Computed values

crystal	symmetry	case	theory	mean atomic volume [Å3/atom]	experiment
Pd3Co11	No. 156	(0001) plane strained biaxially by +2.4%	PBEsol	11.9	-
cobalt blue (Al2CoO4)	-	-2.4% uniaxial deformation along [110]	rigid-ion Morse (force field)	9.3	-
As2Sb2SeTe5	No. 8	-	PBE+D3(BJ)	28.2	-
Sn2GeSi	No. 156	-	LDA	27.4	-
TiHfPb2O6	No. 25	(001) plane strained biaxially by +0.5%	PBEsol	13.5	-
VTiO4	No. 31	-	PBE	11.5	-
MoTiN2	No. 12	(100) plane strained biaxially by +1.6%	r2SCAN	10.0	-
andalusite (Al2SiO5)	-	-	rigid-ion Morse (force field)	10.5	volume = 10.70 Å³/atom (298 K, diffraction)